Calculations on GaAlAsSb (Pmm2, orthorhombic) with SCAN yield a volume of 26 Å3/atom.
With r2SCAN, we obtain for Zn₂GaPN₄ (I-4, tetragonal) a volume of 11 Å3/atom.
With AM05, we obtain for CaCu₂Zn₂B (P4/mmm, tetragonal) a volume of 15 Å3/atom.
With PBEsol, we obtain for W₂NbSi₆ (Fmmm, orthorhombic) a volume of 14 Å3/atom.
With r2SCAN+rVV10, we obtain for SnGeTe₂ (Pm, monoclinic) a volume of 33 Å3/atom.
With r2SCAN, we obtain for InAlN₂ (Pmc2₁, orthorhombic) (-2.4% (010) biaxial strain) a volume of 12 Å3/atom.
Calculations on Be₃CdZn₃S₇ (R3m, rhombohedral) with PET-OMAD-S (machine-learned potential) yield a volume of 18 Å3/atom.
Calculations on TiSe₃ (P2₁/m, monoclinic) with LDA yield a volume of 20 Å3/atom.
Calculations on Ca₄Ir₂Pt₂C₃N (Fmmm, orthorhombic) with r2SCAN yield a volume of 17 Å3/atom.
With PET-MAD-S 1.6 (machine-learned potential), we obtain for NaS (R3m, rhombohedral) a volume of 22 Å3/atom. In experiments on NaS (R-3m), the volume is 26.23 Å³/atom (diffraction).
Calculations on chalcopyrite CuInS₂ (I-42d, tetragonal) (-3% (001) biaxial strain) with SOGGA yield a volume of 20 Å3/atom. Measurements on unstrained CuInS2 (I-42d) find a volume of 21.04 Å³/atom (diffraction).
With HSE06, we obtain for Cu₂CdSnSeTe₃ (Cm, monoclinic) ([010] axis strained uniaxially by +3%) a volume of 29 Å3/atom.
Calculations on TiNiSi₄ (P4/mmm, tetragonal) with PBEsol yield a volume of 14 Å3/atom.
Calculations on CsLaSe2 (P-3m1) with MS0 yield a volume of 37 Å3/atom.
Calculations on MoPt2Ni2 (C2/m) with SevenNet-0 (machine-learned potential) (remark: doubtful: it relaxed to a cell whose proportions differ from the given one's by over 8%) yield a volume of 14 Å3/atom.
With HSE06, we obtain for T′-La₂CuO₄ (I4/mmm, tetragonal) (+3% (110) biaxial strain) a volume of 15 Å3/atom. Measurements on unstrained La2CuO4 (Cmce) find a volume of 13.63 Å³/atom (diffraction).